First-principles data

With HSEsol, we obtain for C1 Sc2 Zn1 (P6$_{3}$/mmc) a calculated band gap of 0.00 eV.
Calculations on S2 Se4 Sn2 Zr1 (C2/m) (under an applied pressure of 2 GPa) with HSE06+D3(BJ) yield a calculated band gap of 0.69 eV.
Calculations on ScO2 (C2/m) (-1.5% uniaxial strain along [100]) with DFT-r2SCAN yield a calculated band gap of 3.92 eV.
With PBEsol+DMFT, we obtain for Co3 Pd4 Ru1 Si4 (I$\bar{4}$2m) a calculated band gap of 0.00 eV.
With DFT-HSE06, we obtain for Al6PAs2Sb3 (P3m1) (-0.75% biaxial strain in the (0001) plane) a calculated band gap of 1.03 eV.
With HISS, we obtain for SnPb3STeSe2 (Pmm2) a calculated band gap of 0.44 eV.
With DFT-HSE06, we obtain for Rh6 V1 W1 (P4/mmm) a calculated band gap of 0.00 eV.
With DFT-PBEsol, we obtain for Al3 As2 Ga1 Ge1 Se1 (Cm) a calculated band gap of 1.12 eV.
With DFT-PBEsol, we obtain for C3 Hf2 Mo2 (I4/mmm) a calculated band gap of 0.00 eV.
Calculations on scandium(III) oxide (C2/m) with DFT-HSE06 yield a calculated band gap of 5.59 eV. When Sc2O3 (cubic, Ia-3) is measured, the band gap is 6.0 eV.
With HSEsol, we obtain for In2 Ni3 W1 (P4/mmm) a calculated band gap of 0.00 eV.
With PBE0+SOC, we obtain for Hg2 S2 Te3 Zn3 (R3m) a calculated band gap of 0.45 eV.
With PBEsol+DMFT, we obtain for LaRh2In2B (P4/mmm) a calculated band gap of 0.00 eV.
With r2SCAN+SOC, we obtain for Nb1 V4 Zr1 (F$\bar{4}$3m) a calculated band gap of 0.00 eV.
Calculations on BaSnF4 (Amm2) with DFT-HSE06 yield a calculated band gap of 4.38 eV.
With DFT-HSE06, we obtain for Lu1 S2 (C2/m) a calculated band gap of 2.87 eV.
With DFT-HSE06, we obtain for Lu5 O12 Sc1 W1 (P1) (in the YLu$_{5}$WO$_{12}$ lattice) a calculated band gap of 4.49 eV.
Calculations on Al1 N3 P1 Sb3 (P3m1) with HSE12 yield a calculated band gap of 0.00 eV.
Calculations on Hf2WSn3 (R-3m) with DFT-HSE06 yield a calculated band gap of 0.00 eV.
With GW (G₀W₀@r2SCAN), we obtain for Cs4 Se1 Te1 (P4/mmm) a calculated band gap of 3.22 eV.
With DD-r2SCANH, we obtain for rock-salt baria (Fm$\bar{3}$m) (-1% (001) biaxial strain) a calculated band gap of 4.08 eV. In the lab, unstrained BaO (Fm-3m) shows a band gap of 3.95 eV.
Calculations on K4 P2 Pd1 S8 (P$\bar{1}$) with DFT-HSE06 yield a calculated band gap of 2.92 eV.
With DFT-HSE06, we obtain for Ir2 Li1 Y2 (Immm) a calculated band gap of 0.00 eV.
Calculations on ZrPtIn5 (P4/mmm) with HSE03 yield a calculated band gap of 0.00 eV.
With HSE03, we obtain for S1 Se1 Sn1 Zn1 (R$\bar{3}$m) a calculated band gap of 0.00 eV.
Calculations on B1 Ga2 P3 (Imm2) with DFT-HSE06 yield a calculated band gap of 1.52 eV.
With mTASK, we obtain for Al2 I1 Li1 S3 (Cm) a calculated band gap of 4.03 eV.
Calculations on Ga2PAs (P3m1) (+3.38% shear strain between [11-20] and [1-100]) with DFT-r2SCAN yield a calculated band gap of 1.06 eV. In the lab, unstrained Ga2PAs (alloy, F-43m) shows a band gap of 2.0 eV (300 K).
With DFT-HSE06, we obtain for Cd2 Mg1 S3 (P3m1) (-3% (0001) biaxial strain) a calculated band gap of 2.45 eV.
Calculations on Br1 Cl3 Sn1 (Pmn2$_{1}$) (under an applied pressure of 4.5 GPa) with HSE06+D3 yield a calculated band gap of 3.86 eV.
With TPSSh, we obtain for GaS (R-3m) (-1.5% uniaxial strain along [0001]) a calculated band gap of 2.17 eV. Experimentally, GaS (3-layer polytype, R-3m) has a band gap of 2.55 eV (film, room-temperature photoluminescence).
With DFT-HSE06, we obtain for iron monoboride (P$\bar{6}$m2) a calculated band gap of 0.00 eV. In experiments on FeB (Pnma), the band gap is 0 eV (a metal, no gap).